Simulation summary

crystal & symmetry & functional & remark & result & expt. \\
\hline
B1 HfC & - & SCAN & - & unit-cell parameter a 4.621 angstrom & a = 4.637 Å \\
InBr & Cmcm & r2SCAN & - & unit-cell parameter a 4.573 angstrom; unit-cell parameter b 12.417 angstrom; cell length c 4.581 angstrom & a = 4.46, b = 12.39, c = 4.73 Å (diffraction, on the paper's own axes) \\
CrB-type NbB & - & revPBE+D3 & - & unit-cell parameter a 3.256 angstrom; unit-cell parameter b 8.624 angstrom; cell length c 3.126 angstrom & a = 3.297, b = 8.722, c = 3.165 Å (on the paper's own axes) \\
orthorhombic BaI2 & Pnma & LDA & - & unit-cell parameter a 8.641 angstrom; unit-cell parameter b 5.123 angstrom; cell length c 10.448 angstrom & a = 8.922, b = 5.304, c = 10.695 Å (quoted from Brackett et al., on the paper's own axes) \\
rhombohedral PrAlO3 & - & rVV10 & - & unit-cell parameter a 5.420 angstrom; cell length c 13.132 angstrom & a = 5.334, c = 12.97 Å \\
hcp Os & - & BLYP & - & unit-cell parameter a 2.796 angstrom; cell length c 4.401 angstrom & a = 2.733, c = 4.319 Å (hcp, 298 K) \\
L12 FePt3 & Pm-3m & MS2 & - & unit-cell parameter a 3.853 angstrom & a = 3.88 Å (L1_2) \\
CsCl-type RhAl & - & OFR2 & - & unit-cell parameter a 2.973 angstrom & a = 2.99 Å (CsCl type) \\
zincblende CuBr & - & r2SCAN0 & - & unit-cell parameter a 5.692 angstrom & a = 5.69 Å (γ, 298 K) \\
antiferroelectric orthorhombic PbHfO3 & - & B3LYP & - & unit-cell parameter a 5.951 angstrom; unit-cell parameter b 11.834 angstrom; cell length c 8.274 angstrom & a = 5.84, b = 11.7, c = 8.19 Å (single crystal, 295 K, single-crystal X-ray diffraction, on the paper's own axes) \\
tetragonal NaBH4 & P4_2/nmc & rVV10 & - & unit-cell parameter a 4.279 angstrom; cell length c 5.803 angstrom & a = 4.332, c = 5.869 Å (10 K, neutron powder diffraction) \\
spinel ZnGa2O4 & Fd-3m & r2SCAN+rVV10 & - & unit-cell parameter a 8.307 angstrom & a = 8.323 Å (spinel) \\
Ni2NbSn & Fm-3m & LAK & - & unit-cell parameter a 6.250 angstrom & a = 6.157 Å (experimental value quoted from Waki et al.) \\
1T-NiTe2 & - & r2SCAN & - & unit-cell parameter a 3.861 angstrom; cell length c 5.430 angstrom & a = 3.869, c = 5.308 Å (melonite, cadmium iodide type) \\
Cs2CdGe3Se8 & P2_12_12_1 & RPBE & it relaxed far from the starting structure & unit-cell parameter a 8.084 angstrom; unit-cell parameter b 15.052 angstrom; cell length c 18.556 angstrom & a = 7.705, b = 12.682, c = 17.821 Å (293 K, diffraction, on the paper's own axes) \\
Co2FeGa & Fm-3m & r2SCAN+rVV10 & - & unit-cell parameter a 5.653 angstrom & a = 5.737 Å (L2_1) \\
γ-Ge3N4 & - & r2SCAN & - & unit-cell parameter a 8.232 angstrom & a = 8.213 Å (powder, X-ray diffraction) \\
HoAu3 & Pmmn & BEEF-vdW & - & unit-cell parameter a 5.061 angstrom; unit-cell parameter b 6.265 angstrom; cell length c 5.196 angstrom & a = 4.966, b = 6.06, c = 5.086 Å (diffraction, on the paper's own axes) \\
Cr23C6 & Fm-3m & LDA & - & unit-cell parameter a 10.348 angstrom & a = 10.659 Å (complex fcc) \\
rocksalt BaTe & Fm-3m & rev-vdW-DF2 & - & unit-cell parameter a 6.998 angstrom & a = 6.99 Å (powder, X-ray diffraction) \\
α-CoI2 & P-3m1 & vdW-DF3-opt2 & - & unit-cell parameter a 3.857 angstrom; cell length c 6.198 angstrom & a = 3.96 Å \\
pyrite-type RhSe2 & - & LDA & - & unit-cell parameter a 5.948 angstrom & a = 6.002 Å (pyrite) \\
calcite-type GaBO3 & R-3c & PBE & - & unit-cell parameter a 4.626 angstrom; cell length c 14.427 angstrom & a = 4.571, c = 14.192 Å (single crystal, 293 K, single-crystal X-ray diffraction) \\
Li2WO3(TeO3) & P21/c & r2SCAN+rVV10 & - & unit-cell parameter a 5.366 angstrom; unit-cell parameter b 12.821 angstrom; cell length c 8.461 angstrom; lattice angle β 124.90 ° & - \\